Simulation summary

TaP (I41md) by GGA-PBEsol (remark: without LO-TO splitting) => highest Γ-point phonon frequency 410 cm-1 [experimental value: highest zone-centre phonon 411 cm⁻¹ (single crystal, Raman at room temperature)]
Nb3Au (Pm-3n), +3% biaxial strain in the (111) plane, other dimensions held by GGA-PBEsol (remark: without LO-TO splitting) => highest Γ-point phonon frequency 203 cm-1
SrLi4P2 (R-3m) by HISS => calculated min. direct gap 2.850 eV
MgPbHg2S4 (I-42m) by GLLB-SC => CBM effective mass 0.38 mₑ